At the HSE level, a (001)-oriented surface of triclinic iridium ditelluride (#2) (8.5 Å film) shows a calculated band gap of 0.0 eV. Measurements on bulk IrTe2 (C2/m) find a band gap of 0 eV (a metal, no gap).

According to r²SCAN+SOC, the (100) surface of Sc4AsTe3 (I4/mmm) (8.5 Å film) has a work function of 3.2 eV.

According to GGA-PBEsol, a copper substitutional on iron (14-fold site) in TiTa₂Fe₃ (#123) (1 in 12) has a density of states within about 0.4 eV of the Fermi level of 0.824 states/eV per atom, a spin polarisation near the Fermi level of 44.14 %, a net spin moment of the cell of 5.818 μB and a largest spin moment on one atom of 1.068 μB.

At the rVV10 level, a free-standing 2D crystal of PtPd₂Te₃Se₃ (#146) (3 layers) shows a cleavage energy of 0.8 J/m².

At the SevenNet-l3i5 (machine-learned potential) level, a silicon substitutional on indium (site 1 of 8) in In₂PAs (#8) (1 in 16) shows a substitution energy of 0.5 eV.

At the r²SCAN level, an iridium substitutional on cobalt (site 1 of 4) in Fe₆Co₄PtNi (#99) (12.5% Ir) shows a lattice constant a of 2.818 Å, a lattice constant c of 18.28 Å, a mean distance from the doped site to its 8 nearest neighbours of 2.526 Å and a change in volume per atom of 1.904 %.

According to GGA-PBEsol, Ti₂NbAl₃ (#65) has a lowest optical phonon at the zone centre (negative if imaginary) of 216.2 cm⁻¹.

At the MACE-MPA-0 (machine-learned potential) level, RhZn2Al6 (P-62m) shows a formation energy of -0.3 eV per atom.